DFT results

NaHgAs [Pbcm, no. 57], element: Na; r²SCAN+rVV10; lowest phonon frequency ω_min across Γ (acoustic modes excluded) and the cell-doubling q-points in vdW-inclusive r2SCAN: 13 cm⁻¹
Na2ZnSiS4 [C2]; r2SCAN; magnetization M: 0.00 μB per atom
Pt3Al [R-3c, no. 167]; r2SCAN; mass density: 17.26 g/cm³; cohesive energy of the solid: 5.88 eV per atom; D(EF): 0.59 per eV per atom; vs experiment: Pt3Al (phase not stated): density 17.453 g/cm³ (X-ray)
U2Os3Ga [P6_3/mmc, no. 194]; r2SCAN; formation energy from the elements: -0.24 eV per atom
1T-Sc2CCl2; rev-vdW-DF2; formation energy from the elements: -1.73 eV per atom
NaMg2As2H [P4mm]; PBE; mass density: 2.57 g/cm³; energy above the lowest-energy combination of other phases: 106 meV per atom; cohesive energy of the solid: 2.44 eV per atom
Bi4CdSe7 [P-3m1, no. 164]; vdW-DF3-opt2; mass density: 7.49 g/cm³; energy above the lowest-energy combination of other phases: 4 meV per atom
Hf3Pb [I4/mmm, no. 139]; r2SCAN; resistivity ρ at 300 K: 38.2 μΩ·cm
bismuth orthoborate [R3, no. 146]; HSE06, of the electrons alone, at long wavelengths; optical birefringence: 0.080; refractive index: 1.952
KHTeO3 [P1, no. 1]; r²SCAN+rVV10; formation energy from the elements: -1.37 eV per atom
NaLa2FeO6 [R-3, no. 148]; r²SCAN+U; mass density: 6.10 g/cm³; energy above the lowest-energy combination of other phases: 15 meV per atom
antimony(III) bromide [R-3, no. 148]; r²SCAN+rVV10; mean atomic volume: 35.2 Å³/atom; vs experiment: SbBr3 (P212121): volume 34.39 Å³/atom (diffraction)